Simulation summary

We ran GAM on Ba₃P₄Zn₂ in C2/m and found that its mean atomic volume is 27.4 A^3/atom.
When CuIrZr in Cmcm (at p = 5 GPa) is calculated with DFT (PBEsol), the mean atomic volume is 15.6 A^3/atom.
We ran SG4 on rock-salt SnTe in Fm3̄m and found that its mean atomic volume is 30.5 A^3/atom. When it is measured, the volume is 31.45 Å³/atom (diffraction).
When Ga2B2P3Sb in R3m is calculated with DFT (PBEsol), the mean atomic volume is 17.3 A^3/atom.
We ran DFT (PBEsol) on Pb₂SeTe in R3̄m ((0001) biaxial strain, ε = -1.5%) and found that its mean atomic volume is 30.4 A^3/atom.
We ran HSE06 hybrid DFT on BiLa₃O₃ in C2/m and found that its mean atomic volume is 22.4 A^3/atom.
We ran r2SCAN meta-GGA on C₂SiTi in P4̄m2 (+1% uniaxial deformation along [001]) and found that its mean atomic volume is 11.8 A^3/atom.
When As₄HgMgSn₂ in I4̄ is calculated with r²SCAN+rVV10, the mean atomic volume is 27.7 A^3/atom.
We ran AM05 on AgCsF₆Si in P312 and found that its mean atomic volume is 19.6 A^3/atom.
We ran MACE-MPA-0 (machine-learned potential) on CN₃Ta₄ in P2/m and found that its mean atomic volume is 10.8 A^3/atom.
When AgAl₂B₆ in P6/mmm is calculated with r2SCAN meta-GGA, the mean atomic volume is 9.2 A^3/atom.
When CuGaRhTi in F4̄3m ((111) biaxial strain, ε = -1.2%) is calculated with DFT (PBEsol), the mean atomic volume is 13.4 A^3/atom.
When Co2AlGe2 in P-3m1 is calculated with SevenNet-l3i5 (machine-learned potential), the mean atomic volume is 13.8 A^3/atom.
When Re₄S₄SeTe₃ in R3m ((0001) biaxial strain, ε = -0.5%) is calculated with r2SCAN meta-GGA, the mean atomic volume is 20.9 A^3/atom.
We ran HSE06+D3(BJ) on Sn3SeS5 in P3m1 (+0.75% biaxial strain in the (0001) plane) and found that its mean atomic volume is 22.4 A^3/atom.
We ran r2SCAN meta-GGA on GeMg₂Se₆Ti in R3 and found that its mean atomic volume is 22.6 A^3/atom.
When HfSn3S3Se5 in P3m1 (+1.5% uniaxial strain along [11-20]) is calculated with DFT-LDA, the mean atomic volume is 23.5 A^3/atom.
We ran r2SCAN meta-GGA on AlBa₂MgZn in Cm and found that its mean atomic volume is 32.4 A^3/atom.
When Ca3NbVO8 in Cm is calculated with r²SCAN0, the mean atomic volume is 13.7 A^3/atom.
We ran r2SCAN meta-GGA on AlAs₂In₂P in Cm and found that its mean atomic volume is 25.5 A^3/atom.
We ran r2SCAN meta-GGA on β-Cl₄Th and found that its mean atomic volume is 27.7 A^3/atom. Measurements on it find a volume of 26.98 Å³/atom (diffraction).
When InTe in Fm-3m (+1.2% biaxial strain in the (111) plane) is calculated with r2SCAN meta-GGA, the mean atomic volume is 30.5 A^3/atom. Experiment gives unstrained InTe (Fm-3m) a volume of 29.22 Å³/atom (diffraction).
When CaCd₂LaSi₂ in Imm2 is calculated with r2SCAN meta-GGA, the mean atomic volume is 24.5 A^3/atom.
We ran HSE06 hybrid DFT on AsAuPt₆ in Fm3̄m and found that its mean atomic volume is 15.6 A^3/atom.
We ran BEEF-vdW on BaLu₃ in P4/mmm and found that its mean atomic volume is 34.8 A^3/atom.
We ran rVV10 on 1T-S₂Ti and found that its mean atomic volume is 19.5 A^3/atom. Experimentally, it has a volume of 18.96 Å³/atom (diffraction).
We ran HSE06 hybrid DFT on As₂CaMgSr in Cmc2₁ and found that its mean atomic volume is 26.7 A^3/atom.
When AlB₂N₂P in I4̄m2 is calculated with PET-OMAD-S (machine-learned potential), the mean atomic volume is 9.3 A^3/atom.
When AlAs₂In₃P₂ in Cmm2 is calculated with mBEEF, the mean atomic volume is 25.6 A^3/atom.
When CaF₆Pd in Fm3̄m ((111) biaxial strain, ε = +1%) is calculated with PET-OMat-S (machine-learned potential), the mean atomic volume is 18.4 A^3/atom. Experimentally, unstrained CaF6Pd (R-3) has a volume of 14.18 Å³/atom (diffraction).
We ran HSE06 hybrid DFT on C₂TaTi in P3̄m1 and found that its mean atomic volume is 10.5 A^3/atom.
When laitakarite (Bi₄Se₃) (-3% uniaxial deformation along [11̄00]) is calculated with r²SCAN+D3(BJ)-ATM, the mean atomic volume is 30.7 A^3/atom. In experiments on unstrained Bi4Se3 (R-3m), the volume is 30.08 Å³/atom (diffraction).